First-principles data

[GLLB-SC] TiS3 in P21/m, +4.5% shear strain between [010] and [001]: directional harmonic mean hole mass ⟨1/mh*⟩⁻¹ = 0.712 m_e [measured: unstrained TiS3 (P21/m): hole mass 0.95 m_e (along b, nano-ARPES)]
[rVV10] C14H10N4O4 in P-1, -0.8% uniaxial strain along [100]: calculated Eg = 2.47 eV
[rVV10] Sc2CS in P-4m2: calculated Eg = 0.00 eV
[r2SCAN] NdSF in P4/nmm: calculated Eg = 1.31 eV [measured: optical gap 2.6 eV (tetragonal, PbFCl type, diffuse reflectance)]
[r2SCAN] NaAuF4 (sodium tetrafluoroaurate(III)) in P4/mmm: density = 4.322 g/cc, mean distance to the closest neighbouring atom = 2.235 Å, cell length a = 4.228 Å, cell parameter along the c axis = 6.362 Å, ⟨dNN⟩ (Na site, 8-fold coordination) = 3.219 Å [measured: NaAuF4 (KBrF4 type, I4/mcm): density 5.88 g/cm³ (powder, X-ray density)]
[MEAM (force field)] CrCo2 in Cmcm, -2% biaxial strain in the (001) plane: volume = 11.0 A^3/atom
[r2SCAN] CoIrGe2 in P21, +1.6% uniaxial strain along [001], other dimensions held: density of electronic states g(E) within roughly 0.2 eV on either side of the Fermi level = 0.344 states/eV per atom, strain energy = 1.688 meV per atom, uniaxial normal stress (compression negative) = 2.630 GPa
[LAK] CaBAsO5 in P3121, on the lattice of CaBPO5: me* = 0.56 m_e
[PET-OMat-S (machine-learned potential)] Cd2Pb3S3Se2 in Imm2: volume = 25.8 A^3/atom
[PBEsol] MnFe3PdCo5 in Pmm2 (remark: doubtful; without LO-TO splitting): top zone-centre optical mode = 282 cm^-1
[RS-DDH] Cs2CdZnF6 in I4/mmm: calculated Eg = 7.46 eV
[rMS-RPBEl] As2SSe2 in C2/m, at 2 GPa: me* = 0.14 m_e